Computed values

| crystal | symmetry | system | expt. | method | result |
|---|---|---|---|---|---|
| BaSbCl | Cc, no. 9 | uniaxially strained by +1.5% along [010] | - | GGA-PBEsol | strain energy Es 0.140 meV/atom; applied uniaxial stress (σ > 0 for tension) 0.127 GPa |
| orthorhombic Cu2GeSe3 | Imm2 | +0.5% biaxial strain in the (001) plane | - | MS2 | DOS within ~0.2 eV of EF 0.135 states/eV per atom |
| gamma-GaSe | R3m, no. 160 | biaxial ε∥ = -1%, (0001) plane | unstrained GaSe (P63/mmc): volume = 24.13 Å³/atom (diffraction) | LDA | volume per atom 23 Å3/atom |
| HfWTi2Si4 | Pm, no. 6 | - | - | rSCAN | DOS within ~0.2 eV of EF 0.489 states/eV per atom |
| MoS2 | - | freestanding sheet, uniaxially strained by +3% along a shortest lattice vector | - | RPBE | electron affinity χ 4.5 eV |
| NaFe4V3O12 | P-1, no. 2 | - | - | r²SCAN | magnetic moment 0.0 μB/atom |
| La4Ti3O12 | R-3, no. 148 | - | - | GGA-PBE | formation energy -3.3 eV per atom |
| Zn2SeTe | P3m1 | -1.5% biaxial strain in the (11-20) plane | - | PET-MAD-S 1.6 (machine-learned potential) | strain energy Es 3.588 meV/atom; mean biaxial stress (tension positive) -1.534 GPa |
| PtPdNi2Si4 | Pm, no. 6 | biaxial ε∥ = -2%, (100) plane | - | CHGNet 0.3.0 (machine-learned potential) | volume per atom 13 Å3/atom |
| Al3As2Sb | I-4m2 | on the lattice of Ga3As2Sb | - | HSEsol | calculated bandgap 1.8 eV |
| In4BP5 | Cm, no. 8 | biaxial ε∥ = +2%, (001) plane | - | HSE06@PBE | calculated bandgap 1.0 eV |
| CsCl-type KI | - | - | bulk modulus = 24.2 GPa (8-coordinate, high-pressure phase) | PET-OMAD-S (machine-learned potential) | K0 14 GPa |